Zn3BeTe4 (P-43m) was studied in derived from HSE06, and from the study of doping limits (r2SCAN+rVV10, against HSE06's band edges), where its separation of the n-type and p-type Fermi-level pinning energies equals 2.41 eV. Within r2SCAN, the (111) surface of KBaScWO6 (P4/nmm) is found to have a surface energy σ of 1.13 J m⁻². K2PtTe3 (C2/m) was studied in HSE06, where its computed direct gap E_g^dir equals 1.29 eV and its computed E_g (with SOC) equals 0.59 eV. Within r2SCAN+rVV10, Fr2O (R-3m) is found to have a rigidity modulus of 7 GPa and a modulus of elasticity of 18 GPa. A (01-15)-oriented surface of Zr2Fe3Pd (R-3m) was studied in r2SCAN, where its surface energy σ equals 2.16 J m⁻². LiFeO2 (Pnma) was studied in HSE06, where its formation energy from the elements equals -1.90 eV per atom. Experimentally, LiFeO2 (alloy, Fm-3m) has a formation enthalpy of -750.7 kJ/mol, or -1.945 eV/atom (solution calorimetry). Al4SbSiTe3 (C2/m) was studied in r2SCAN+D4, where its formation energy from the elements equals -0.31 eV per atom. ordered Sr0.5Ca0.5O (P4/mmm) was studied in r2SCAN0, where its formation energy from the elements equals -3.03 eV per atom. Within r2SCAN, Na2BiCu4O8 (I4/mmm) is found to have a rigidity modulus of 34 GPa and a modulus of elasticity of 93 GPa. Within HSE06, Ag2BeSiSe2S2 (C2) is found to have a p-type Fermi surface complexity factor calculated with the HSE06 hybrid functional of 1.1, a HSE06 hole effective mass along the lightest direction of 0.72 m_e, a largest eigenvalue of the HSE06 hole effective mass tensor of 1.22 m_e, a minimum same-k energy spacing between the topmost valence band and the next near the valence band maximum in HSE06 of 0.12 eV, an assured hole Fermi surface complexity factor (HSE06) of 1.1 and an assured m*_DOS,h (HSE06) of 1.04 m_e. TiBeGe (P6_3/mmc) was studied in r2SCAN, where its formation energy from the elements equals -0.46 eV per atom. γ-Fe2WO6 was studied in r2SCAN+U, where its ρ_calc equals 6.82 g/cc and its signed distance to the hull of all other phases (positive above) equals 10 meV/atom. A (103)-oriented surface of LiBaPd (Pnma) was studied in r2SCAN, where its work function Φ equals 2.57 eV. Within r2SCAN, Ba4SrAu2O8 (I4/mmm) is found to have a magnetization M of 0.00 Bohr magnetons per atom. A (331)-oriented surface of Fe2MnSi (Fm-3m) was studied in r2SCAN, where its work function Φ equals 4.23 eV. CaHfZr2C2N2 (R3m) was studied in r2SCAN, where its formation energy from the elements equals -1.38 eV per atom. A (101)-oriented surface of MoO3 (I-42d) (on: anion) was studied in r2SCAN+U, where its H adsorption energy at an anion site equals -1.31 eV. Within HSE06, FeSc2AlO6 (R3) is found to have a formation energy from the elements of -3.03 eV per atom. Within r2SCAN, a (20-3)-oriented surface of LaNi3Ge3 (C2/m) (no spin) is found to have a surface energy σ of 1.11 J m⁻². Within PBEsol, Ti3Ta13Hg4 (Pmm2) is found to have a formation energy from the elements of -0.02 eV per atom. Within r2SCAN, Ag3CdO4 (Pm-3n) is found to have a ρ_calc of 7.83 g/cc, a signed distance to the hull of all other phases (positive above) of 46 meV/atom, an E_coh of 3.02 eV per atom and a density of states at the Fermi level of 0.37 per eV per atom. Zr3GeO7 (C2/c) was studied in r2SCAN, where its rigidity modulus equals 44 GPa and its modulus of elasticity equals 109 GPa. Within PBEsol, a (201)-oriented surface of Hf2TaSi2 (P4/mbm) is found to have a surface energy σ of 2.42 J m⁻². Within r2SCAN+rVV10, Ba23YBiTh7S56 (Amm2) is found to have a formation energy from the elements of -1.97 eV per atom.